WC gives GaPtMg₂ [F4̄3m] (in the Li₂PtGa lattice) a density of states N(E) averaged over approximately E_F ± 0.2 eV of 0.243 states/eV per atom and a Fermi-surface average of v_F of 10.25 10⁵ m/s.
GGA-PBEsol predicts that IrNi [Cmmm] has a density of states N(E) averaged over approximately E_F ± 0.2 eV of 1.766 states/eV per atom and a Fermi-surface average of v_F of 2.976 10⁵ m/s.
GGA-PBEsol gives TiWAl2 [I4/mmm] a density of states N(E) averaged over approximately E_F ± 0.2 eV of 0.534 states/eV per atom and a Fermi-surface average of v_F of 4.411 10⁵ m/s.
AM05 predicts that cubic NbSrO₃ has a density of states N(E) averaged over approximately E_F ± 0.2 eV of 0.235 states/eV per atom.
In experiments on Ni3Fe (Pm-3m), the C11 is 246 GPa (298 K). AM05 gives L12 Ni3Fe [Pm-3m] a density of states N(E) averaged over approximately E_F ± 0.2 eV of 0.758 states/eV per atom, a Fermi-surface average of v_F of 2.858 10⁵ m/s, a spin polarisation in the vicinity of the Fermi level of -58.70 %, a Voigt–Reuss–Hill shear modulus of 109.3 GPa, a polycrystalline Young's modulus (Hill) of 281.8 GPa and a C11 of 312.9 GPa.
revPBE predicts that Ca2Zn3Si [R-3m] has a density of states N(E) averaged over approximately E_F ± 0.2 eV of 0.471 states/eV per atom.
Experiment gives Co2B (I4/mcm) an ordered moment of 0.76 μB (tetragonal I4/mcm, for Co, magnetization). r²SCAN gives Co2B [I4/mcm] a density of states N(E) averaged over approximately E_F ± 0.2 eV of 0.599 states/eV per atom, a spin polarisation in the vicinity of the Fermi level of -67.53 % and a maximum atom-resolved spin moment of 1.431 μ_B.
GGA-PBE gives Hf2CSi [Pmmn] a density of states N(E) averaged over approximately E_F ± 0.2 eV of 0.269 states/eV per atom.
LAK predicts that BaPbV2Se6 [P-6m2] has a density of states N(E) averaged over approximately E_F ± 0.2 eV of 0.425 states/eV per atom, a spin polarisation in the vicinity of the Fermi level of 93.11 % and a maximum atom-resolved spin moment of 1.584 μ_B.
rSCAN gives AlCuAg₂ [P4/mmm] a density of states N(E) averaged over approximately E_F ± 0.2 eV of 0.269 states/eV per atom and a Fermi-surface average of v_F of 11.63 10⁵ m/s.
GGA-PBE predicts that MoW₂Nb [Imm2] (under +3.6% shear between [001] and [100]) has a density of states N(E) averaged over approximately E_F ± 0.2 eV of 0.434 states/eV per atom, an energy relative to the unstrained structure of 7.039 meV/atom and a shearing stress of 3.752 GPa.
GGA-PBEsol predicts that Co2PtPd [Pmmm] (+0.75% biaxial strain in the (001) plane) has a density of states N(E) averaged over approximately E_F ± 0.2 eV of 1.170 states/eV per atom, a Fermi-surface average of v_F of 3.114 10⁵ m/s, a spin polarisation in the vicinity of the Fermi level of -68.13 %, a maximum atom-resolved spin moment of 1.850 μ_B and a direction-averaged in-plane stress σ_ip (positive for tension) of 3.321 GPa.
GGA-PBEsol predicts that NiSi2 [P-3m1] has a density of states N(E) averaged over approximately E_F ± 0.2 eV of 0.288 states/eV per atom and a Fermi-surface average of v_F of 9.797 10⁵ m/s.
WC gives PbBaH₆ [R3̄m] (at 4 GPa) (remark: doubtful) a density of states N(E) averaged over approximately E_F ± 0.2 eV of 0.028 states/eV per atom.
GGA-PBEsol gives Al₄NiRu [I4/mmm] (-1.5% (001) biaxial strain) a density of states N(E) averaged over approximately E_F ± 0.2 eV of 0.457 states/eV per atom, an energy relative to the unstrained structure of 6.134 meV/atom and a direction-averaged in-plane stress σ_ip (positive for tension) of -4.214 GPa.
GGA-PBE predicts that Ni₃PdSi₄ [Pm] (-2% strain applied along the [001] axis) has a density of states N(E) averaged over approximately E_F ± 0.2 eV of 0.268 states/eV per atom.
GGA-PBE predicts that a two-dimensional structure of ReWSSe₃ has a density of states N(E) averaged over approximately E_F ± 0.2 eV of 0.409 states/eV per atom.
optB86b-vdW gives Ni₄ZrSrP₄ [C2/m] (-1% (100) biaxial strain) a density of states N(E) averaged over approximately E_F ± 0.2 eV of 0.318 states/eV per atom.
RPBE predicts that ordered Sr₀.₅Ca₀.₅Al₂Si₂ [P2/m] (remark: doubtful) has a density of states N(E) averaged over approximately E_F ± 0.2 eV of 0.099 states/eV per atom.
optB88-vdW predicts that Fe4CoPt2Ni [Cm] (-0.75% biaxial strain in the (001) plane) has a density of states N(E) averaged over approximately E_F ± 0.2 eV of 0.881 states/eV per atom, a spin polarisation in the vicinity of the Fermi level of -31.42 % and a maximum atom-resolved spin moment of 2.688 μ_B.
GGA-PBE predicts that ZnCoOS [P3m1] has a density of states N(E) averaged over approximately E_F ± 0.2 eV of 0.310 states/eV per atom, a Fermi-surface average of v_F of 1.648 10⁵ m/s, a spin polarisation in the vicinity of the Fermi level of -78.50 % and a maximum atom-resolved spin moment of 2.559 μ_B.
GGA-PBEsol predicts that Fe6Ga2C [P4/mmm] has a density of states N(E) averaged over approximately E_F ± 0.2 eV of 0.734 states/eV per atom, a spin polarisation in the vicinity of the Fermi level of -64.35 % and a maximum atom-resolved spin moment of 2.221 μ_B.
WC predicts that TlZn₃PAs₂ [P6̄m2] (+1% (0001) biaxial strain) has a density of states N(E) averaged over approximately E_F ± 0.2 eV of 0.530 states/eV per atom.
vdW-DF-C09 gives RuZrTaN₃ [P6̄] a density of states N(E) averaged over approximately E_F ± 0.2 eV of 0.580 states/eV per atom.
r²SCAN gives MoPtTe₄ [P6̄m2] a density of states N(E) averaged over approximately E_F ± 0.2 eV of 0.404 states/eV per atom.
r²SCAN gives NiPt₂ZrSi₄ [Pm] (+2.4% strain applied along the [001] axis) a density of states N(E) averaged over approximately E_F ± 0.2 eV of 0.505 states/eV per atom.
GGA-PBE gives full-Heusler Fe₂CrSi a density of states N(E) averaged over approximately E_F ± 0.2 eV of 1.314 states/eV per atom, a Fermi-surface average of v_F of 1.011 10⁵ m/s, a spin polarisation in the vicinity of the Fermi level of 99.85 % and a maximum atom-resolved spin moment of 1.471 μ_B.
r²SCAN predicts that Ag3As [Pmm2] (-1% biaxial strain in the (001) plane) has a density of states N(E) averaged over approximately E_F ± 0.2 eV of 0.289 states/eV per atom, a Fermi-surface average of v_F of 7.984 10⁵ m/s, an energy relative to the unstrained structure of 1.060 meV/atom and a direction-averaged in-plane stress σ_ip (positive for tension) of -0.993 GPa.
SCAN gives MnReYbSb₂ [P3m1] (-1.5% strain applied along the [0001] axis) (remark: 4f moments left out) a density of states N(E) averaged over approximately E_F ± 0.2 eV of 0.538 states/eV per atom, a spin polarisation in the vicinity of the Fermi level of 43.11 % and a maximum atom-resolved spin moment of 3.383 μ_B.
RPBE predicts that L12 ZnPt₃ [Pm3̄m] (remark: doubtful) has a density of states N(E) averaged over approximately E_F ± 0.2 eV of 0.828 states/eV per atom.
GGA-PBE gives ZrMoN₂ [P6̄m2] (in the HfZrN₂ lattice) a density of states N(E) averaged over approximately E_F ± 0.2 eV of 0.690 states/eV per atom.
r²SCAN gives Cr₃VSi₄ [R3] (+0.8% (0001) biaxial strain) a density of states N(E) averaged over approximately E_F ± 0.2 eV of 0.835 states/eV per atom.